First-principles data

[GW (G0W0 from r²SCAN)] YCuSnSe2S (Cc), +1.2% biaxial strain in the (100) plane: calculated minimum direct energy gap = 1.978 eV
[revM11] Mg1 N2 Zr1 (I4₁/amd): calculated minimum direct energy gap = 6.639 eV
[hybrid DFT (HSE06)] F4 Pt1 (Fdd2): calculated minimum direct energy gap = 3.407 eV
[GW (G0W0 from PBE)] Be1 Cd1 Se4 Zn2 (P-42m): calculated minimum direct energy gap = 2.475 eV
[sX-LDA] PbCl4 (I-42m), at 1.5 GPa: calculated minimum direct energy gap = 2.392 eV
[hybrid DFT (HSE06)] Cd1 In2 S4 (P-42m): calculated minimum direct energy gap = 2.463 eV [expt.: Cd1 In2 S4 (Fd-3m): smallest direct gap 2.62 eV (300 K, absorption)]
[GFN1-xTB (tight binding)] Ag4 Br5 Na1 (I4/mmm), biaxially strained by +0.8% in the (001) plane: calculated minimum direct energy gap = 2.471 eV
[r²SCAN+SOC] Cu1 Ga1 Hg2 S3 Te1 (P1): calculated minimum direct energy gap = 0.216 eV
[PBEsol0] Cd1 Mg4 Se1 Te4 (I4/mmm), pressurized to 4 GPa: calculated minimum direct energy gap = 1.655 eV
[hybrid DFT (HSE06)] AlSe (Pnnm): calculated minimum direct energy gap = 2.376 eV
[hybrid DFT (HSE06)] B1 Ga3 P3 Sb1 (Amm2): calculated minimum direct energy gap = 1.569 eV
[B1WC] CaNa2S2 (P-3m1): calculated minimum direct energy gap = 4.048 eV
[MN15] Ag1 As2 In3 S2 (P-4m2), pressurized to 4.5 GPa: calculated minimum direct energy gap = 2.230 eV
[DFT (r2SCAN)] Cu3 Na1 Se2 (P-3m1): calculated minimum direct energy gap = 1.302 eV
[hybrid DFT (HSE06)] Cu2GaTlS4 (I-42m): calculated minimum direct energy gap = 0.617 eV
[hybrid DFT (HSE06)] beta-Y₂Si₂O₇ (C2/m), biaxially strained by +1% in the (001) plane: calculated minimum direct energy gap = 6.481 eV
[hybrid DFT (HSE06)] Ca1 Cd1 O1 S1 (P6₃mc): calculated minimum direct energy gap = 2.818 eV, hole effective mass m_h* harmonically averaged over directions = 0.553 m_0, isotropic shear modulus μ (Hill approximation) = 31.05 GPa, Young's modulus (Voigt–Reuss–Hill average) = 80.98 GPa, elastic stiffness constant C11 = 112.3 GPa, elastic stiffness constant C12 = 48.45 GPa
[DFT-PBEsol] Ga2 N4 Sn1 Zn1 (I-4): calculated minimum direct energy gap = 0.742 eV
[sX-LDA] HP3-SiS₂: calculated minimum direct energy gap = 3.864 eV
[AM05] CaHgI2 (R-3m), +1.5% biaxial strain in the (11-20) plane: calculated minimum direct energy gap = 3.415 eV
[LDA+SOC] Ba3 S2 Se4 Sr3 (C2): calculated minimum direct energy gap = 2.139 eV
[DD-PBE0] N2 Ti1 Zn1 (I-42d), +3.38% [001]/[100] shear strain: calculated minimum direct energy gap = 3.542 eV
[HSE12s] Cl1 I1 La2 O2 (P4mm): calculated minimum direct energy gap = 5.004 eV
[rev-vdW-DF2] h-BN (P63/mmc), at 8 GPa: calculated minimum direct energy gap = 4.303 eV [expt.: BN (hexagonal (h-BN), P63/mmc): smallest direct gap 6.45 eV (film, doped, 300 K, photocurrent excitation spectroscopy)]